First-principles data

Ag2 In3 Li1 O6 [C2/m] by HSE06 => computed lowest direct band-gap energy E_dir 2.031 eV
Al5 As4 Sb1 [I-4m2] by r²SCAN => computed lowest direct band-gap energy E_dir 1.523 eV
Zn2PN3 [Cmc21], +2% uniaxial strain along [100] by r²SCAN => computed lowest direct band-gap energy E_dir 3.857 eV
Ba1 Ge1 Li2 S2 Se2 [Fmm2] by GW (G₀W₀@PBEsol) => computed lowest direct band-gap energy E_dir 3.151 eV
Br2 Mg1 [I-42d], using the MgCl2 cell parameters by HISS => computed lowest direct band-gap energy E_dir 5.977 eV; vs measured: unstrained Br2 Mg1 (P-3m1): band gap = 8.2 eV
Bi2 Ca1 O6 Zr1 [R3], P = 6 GPa by HSE06 => computed lowest direct band-gap energy E_dir 4.338 eV
BaSrZrS4 [P21/m] by HSE06 => computed lowest direct band-gap energy E_dir 3.312 eV
Ga3Al2P3As2 [Imm2], on the lattice of In3Al2P3As2 by HSE06 => computed lowest direct band-gap energy E_dir 1.396 eV
Na2 Rb1 S3 Sb1 Se1 [Cm], using the CsNa2SbSeS3 cell parameters by LDA => computed lowest direct band-gap energy E_dir 1.971 eV
Al7 As4 Sb3 [R3m] by AM05 => computed lowest direct band-gap energy E_dir 0.523 eV
Bi1 Lu2 Nb1 O8 [C2] by HISS => computed lowest direct band-gap energy E_dir 3.949 eV
F3 Sb1 [Ama2] by evGW0@r2SCAN => computed lowest direct band-gap energy E_dir 7.897 eV
La2 O6 Pd1 Zn1 [R-3] by evGW@r2SCAN => computed lowest direct band-gap energy E_dir 3.590 eV
MgCd4S3Te2 [I-4m2] by WC => computed lowest direct band-gap energy E_dir 0.795 eV
Ba2 Hf1 S2 Se2 [I4/mmm] by rVV10+SOC => computed lowest direct band-gap energy E_dir 0.609 eV
Ag2 Ge1 Hg1 Se2 Te2 [Fmm2], uniaxial ε_[100] = +3%, ε_⊥ = 0 by HSE06 => computed lowest direct band-gap energy E_dir 0.464 eV, strain energy 4.851 meV/atom, σ_uniaxial (tensile > 0) 1.653 GPa
Pd1 Rb2 Se2 [Immm], using the Cs2PdSe2 cell parameters by r2SCAN+D3(BJ) => computed lowest direct band-gap energy E_dir 1.512 eV
tetradymite Bi2Te2S, [11-20], [0001] shear strain component = +2.4% by HSE06 => computed lowest direct band-gap energy E_dir 0.736 eV; vs measured: unstrained Bi2Te2S (R-3m): band gap = 0.22 eV (polycrystal, from the Seebeck coefficient against temperature)
Ru1 Se2 [Pnnm] by r²SCAN => computed lowest direct band-gap energy E_dir 1.331 eV
As1 Na1 S2 [Pm] by HSE06 => computed lowest direct band-gap energy E_dir 0.877 eV; vs measured: As1 Na1 S2 (P21/c): band gap = 2.23 eV
Ge1 N2 [Pa-3], using the SiN2 cell parameters by TASK => computed lowest direct band-gap energy E_dir 6.046 eV
CClN [Pmmn], at 6 GPa by HISS => computed lowest direct band-gap energy E_dir 7.686 eV
As4 Cd1 Mg1 Si2 [I-4] by PBE0-1/3 => computed lowest direct band-gap energy E_dir 2.966 eV
rock-salt CaO, (111) plane strained biaxially by +0.8% by DD-RSH-CAM => computed lowest direct band-gap energy E_dir 7.585 eV; vs measured: unstrained CaO (NaCl structure, Fm-3m): smallest direct gap = 6.88 eV (2 K, at X)